Computed values

Within HSE, Fr₂MnI₆ in Fm3̄m, #225 is found to have a calculated band gap of 0.0 eV.
Within HSE, LiMg2MnO4 in I-4m2 is found to have a calculated band gap of 0.0 eV.
Within HSE, CuPt-ordered In₂SbAs is found to have a calculated band gap of 0.0 eV. In the lab, InAs0.50Sb0.50 (alloy, zinc blende, F-43m) shows a band gap of 0.11 eV (film, 5 K, magneto-infrared transmission).
C₅H₅CuIN₃O in C2/c, #15 was studied in HSE, where its calculated band gap equals 1.5 eV.
Within HSE, KTl₂TmF₆ in P2₁/c, #14 (remark: 4f levels left out) is found to have a calculated band gap of 5.8 eV.
Within GW (G0W0 from r²SCAN), monoclinic Ba₂BiSbO₆ is found to have a calculated band gap of 3.2 eV.
Ca₃AsN in Pnma, #62 was studied in HSE, where its calculated band gap equals 1.7 eV.
Within r²SCAN, Hf₂FeCo₂ in Immm, #71 is found to have a calculated band gap of 0.0 eV.
Within HSE, Ba2V5O8(PO4)4 in Cm is found to have a calculated band gap of 1.5 eV.
Within HSE, Tl₂Ta₂(HP₅O₁₆)(PO₄)₂ in P2₁/m, #11 is found to have a calculated band gap of 4.3 eV.
Cs₃NaU₂Se₆ in C2/m, #12 was studied in HSE, where its calculated band gap equals 2.3 eV.
RbNaSnF₆ in P3̄1c, #163 was studied in r²SCAN, where its calculated band gap equals 6.5 eV.